compound & space group & theory & atomic volume [A^3/atom] & lab value \\
\hline
Cl3 S1 Ta1 & Pc, no. 7 & r2SCAN+rVV10 & 25.3 & - \\
Be3 Bi2 Ni5 & P4/nmm, no. 129 & r2SCAN+rVV10 & 13.7 & - \\
Cu1 Rb1 Se4 Sm2 & Cmcm, no. 63 & DFT-r2SCAN & 27.5 & volume 27.01 Å³/atom (diffraction) \\
CsOsF6 & F-43m & DFT-r2SCAN & 23.9 & - \\
Na4HgAs2 & Immm & r2SCAN+rVV10 & 29.9 & - \\
Cs2 Ni1 O4 Tl1 & Cmc2$_{1}$, no. 36 & r2SCAN+U & 21.2 & - \\
Ga1 Lu1 Ni1 & P$\bar{6}$2m, no. 189 & DFT-r2SCAN & 16.7 & - \\
santite (KB$_{5}$O$_{6}$(OH)$_{4}$·2H$_{2}$O) & - & r2SCAN+rVV10 & 10.3 & - \\
Al4 Cu1 Eu2 Ge2 & I4/mmm, no. 139 & DFT-r2SCAN & 19.9 & - \\
caesium metaphosphate & Pca2$_{1}$, no. 29 & r2SCAN+rVV10 & 19.1 & - \\
Cl4 Cs3 Mn1 & R$\bar{3}$m, no. 166 & r2SCAN+U & 42.1 & - \\
Cs4ZnP2 & R-3m & DFT-PBE & 44.2 & - \\
NbReOs2 & Cmcm & DFT-r2SCAN & 15.1 & - \\
Fe5GeB2 & I4/mcm & DFT-r2SCAN & 10.3 & - \\
Ba2GdBiO6 & R-3 & DFT-r2SCAN & 16.2 & - \\
Au4 Br1 K5 Se8 & P4/m, no. 83 & DFT-r2SCAN & 28.7 & - \\